First-principles data

Q: What does r2SCAN give for Mg56GeSi7N48 (F222, orthorhombic)?
A: The ρ_calc is 3.00 g/cm³, the E_compound − E_competing phases is 86 meV atom⁻¹ and the cohesive energy E_c is 4.17 eV/atom.

Task: estimate the r2SCAN result for Ga3AlAs4 (I-42m).
Answer: volume per atom 22.8 Å3/atom

Q: What does r2SCAN give for Pd6FeTa(201) surface (P4/mmm, tetragonal)?
A: The energy of adsorption of CO (r²SCAN meta-GGA) is -1.159 eV.

Q: What does HSE06 give for Cs8Mg3Cd(SeO4)8·24H2O (P-1)?
A: The calculated band gap with SOC is 6.10 eV.

Task: estimate the r2SCAN+rVV10 result for CuZr2 (I4/mmm, tetragonal).
Answer: volume per atom 19.1 Å3/atom
As measured, it has a volume of 19.33 Å³/atom (diffraction).

Task: estimate the r2SCAN+rVV10 result for Sn8HfPb7Te16 (C2/m, monoclinic).
Answer: volume per atom 32.4 Å3/atom

Task: estimate the HSE06, as a correction to r2SCAN+rVV10 result for Zn4MgO5(10-10) surface (P3m1, trigonal) (remark: from the mean of two faces 0.6 eV apart).
Answer: IP_HSE06 6.70 eV and EA (HSE06, most stable surface) 3.94 eV
Experimentally, Zn0.8Mg0.2O (P63mc) has an electron affinity of 3.7 eV (film, UPS and UV-vis Tauc gap).

Q: What does r2SCAN give for CuHf2Ge4(101) surface (Cmcm, orthorhombic)?
A: The surface energy is 1.52 J/m^2.

Q: What does r2SCAN+rVV10 give for NaGeNbO5 (P2_1/c, monoclinic)?
A: The incompressibility is 84 GPa.

Task: estimate the r2SCAN result for BiZr5(131) surface (Cmmm, orthorhombic).
Answer: surface energy 1.32 J/m^2

Q: What does r2SCAN+rVV10 give for ZnCa2P2 (Cmc2_1, orthorhombic)?
A: The ρ_calc is 3.17 g/cm³, the E_compound − E_competing phases is -62 meV atom⁻¹ and the cohesive energy E_c is 3.80 eV/atom.

Q: What does HSE06 give for Sr5B4TeO14 (P4/mnc, tetragonal)?
A: The calculated band-gap energy is 4.83 eV.